Simulation summary

A (101) slab of RuIrCu (≈10-Å-thick layer) was studied in HISS, where its WF equals 4.64 eV.
Within HSE06, a neutral Sb vacancy (site 5 of 6) in In2GaAl3Sb6 (#6) (24-atom simulation cell, with respect to the elemental phases) (remark: doubtful: it includes the strain energy of another functional's geometry) is found to have an E_f of 3.05 eV.
Hg on the Al site (site 2 of 5) in NbWAl10 (#149) (1-in-40 replacement) was studied in BLYP, where its N(E) within ~0.4 eV of EF equals 0.408 states/eV per atom.
Ge substituting for Si in Pd4SiP (Fddd) (1 in 4) was studied in BEEF-vdW, where its N(E) within ~0.4 eV of EF equals 0.579 states/eV per atom.
Within HSEsol+SOC, the (010) facet of La3GaSi (#11) (7.3 Å thick) is found to have a calculated band-gap energy of 0.00 eV.
The (0001) surface of Co3Ga4 (R-3m) (6.4 Å film) was studied in r²SCAN, where its WF equals 4.65 eV.
The (100) surface of CaScPt2Al (I-4m2) (12.5 Å film) was studied in PBEsol, where its N(E) within ~0.2 eV of EF equals 0.559 states/eV per atom.
Within r²SCAN, the (100) facet of PtCu3 (#139) (5.6 Å thick) is found to have a WF of 4.91 eV.
C on the N site in Y2NO (#166) (1-in-7 replacement) was studied in r2SCAN+D3(BJ)-ATM, where its ΔE_sub equals 2.20 eV.
Within PBEsol, Sc3PdO (#63) is found to have a lowest optical-branch frequency at the BZ center (negative for an imaginary mode) of 85.74 cm⁻¹.
Au3CuIn (#14) was studied in r2SCAN+SOC, where its N(E) within ~0.4 eV of EF equals 0.271 states/eV per atom.
Ge on the C site (5-fold site) in rhombohedral aluminum carbide (1-in-27 replacement) was studied in DD-RSH-CAM, where its calculated maximum gap around the Fermi energy equals 1.361 eV and its calculated occupied-unoccupied gap equals 1.361 eV. In experiments on undoped Al4C3 (R-3m), the band gap is 3.0 eV (approximate value).
wolframite-type ScNbO4 (P2/c) was studied in DD-r2SCANH, where its calculated maximum gap around the Fermi energy equals 5.875 eV and its calculated occupied-unoccupied gap equals 5.875 eV. In the lab, ScNbO4 (P2/c) shows a band gap of 4.8 eV (monoclinic wolframite-type, powder, UV-vis diffuse reflectance).
Within r2SCAN+rVV10, the (001) facet of monoclinic yttrium oxide (14.0 Å thick) is found to have a γ_surf of 2.67 J/m². Experimentally, Y2O3 (monoclinic, C2/m) has a mean surface energy of 2.78 J/m² (surface enthalpy).
Within PBEsol, the (10-10) facet of YRhIn (#189) (19.2 Å thick) is found to have a N(E) within ~0.2 eV of EF of 0.636 states/eV per atom.
The (110) surface of CrPd4 (I4/m) (12.9 Å film) was studied in PBEsol (remark: not the ground state), where its WF equals 4.73 eV.
O on the S site in La8AsTe4S3 (#166) (1-in-6 replacement) was studied in PBEsol, where its N(E) within ~0.4 eV of EF equals 0.475 states/eV per atom.
Within PBEsol, the (100) facet of orthorhombic lanthanum disulfide (4.0 Å thick) is found to have an IP of 6.03 eV.
A neutral Ni antisite on the Co site in Fe5Co2Ni (#139) (32 atoms per supercell) was studied in r²SCAN, where its N(E) within ~0.4 eV of EF equals 0.655 states/eV per atom, its degree of spin polarisation around EF equals -57.22 %, its M_tot per cell equals 74.41 Bohr magnetons and its largest local magnetic moment (spin contribution) equals 3.053 Bohr magnetons.
Ta9VMo6 (#99) (intermediate pair) was studied in MS-PBEl (remark: doubtful: it includes the strain energy of another functional's geometry), where its pair interaction energy E_int (negative values indicate attraction) equals -0.019 eV.
Pb on the Sc site (site 4 of 4) in YSc4AlN6 (#6) (1-in-16 replacement) was studied in r²SCAN, where its ΔE_sub equals 7.30 eV.
Within WC, Ag7Cu (#139) is found to have a N(E) within ~0.4 eV of EF of 0.277 states/eV per atom.
Within PET-OMat-S (machine-learned potential), CuAgCr2Sn2Se8 (#44) is found to have an atomic volume of 23.4 A^3/atom.
Se on the P site (site 2 of 6) in Ga2B2P3Sb (#1) (1-in-12 replacement) was studied in r2SCAN+D3(BJ)-ATM (remark: doubtful: it includes the strain energy of another functional's geometry), where its ΔE_sub equals 1.18 eV.
Within rVV10, a sheet of MnRuSe2 (P-4m2) (4 layers) is found to have a cleavage energy Ecl of 0.50 J/m².
TiSn2S2Te3Se (Cm) was studied in r2SCAN+D3(BJ), where its atomic volume equals 27.2 A^3/atom.
L12 MnPt3 (#221) was studied in PBEsol+DMFT, where its largest paramagnetic-state d-shell local moment at long times equals 3.961 Bohr magnetons and its max. instantaneous d moment equals 4.066 Bohr magnetons.
Within PBEsol, a (001) slab of Ag8Zn2Ga (thickness ≈ 12 Å, indices referred to the ordered cell) is found to have a calculated band-gap energy of 0.00 eV.
Within TASK, an ultrathin sheet of LaH2Cl (#166) (thickness of 2 layers) is found to have an IP of 6.53 eV.
Within mBEEF, the (11-20) facet of HgZnS2 (#160) (4.0 Å thick) is found to have a calculated band-gap energy of 2.27 eV.
A neutral Hf vacancy in MgHfRhGa (#216) (32 atoms per supercell) was studied in HSE06, where its N(E) within ~0.4 eV of EF equals 0.414 states/eV per atom.
Hf2Zr4FeSn2 (Amm2) was studied in vdW-DF3-opt1, where its N(E) within ~0.4 eV of EF equals 0.992 states/eV per atom.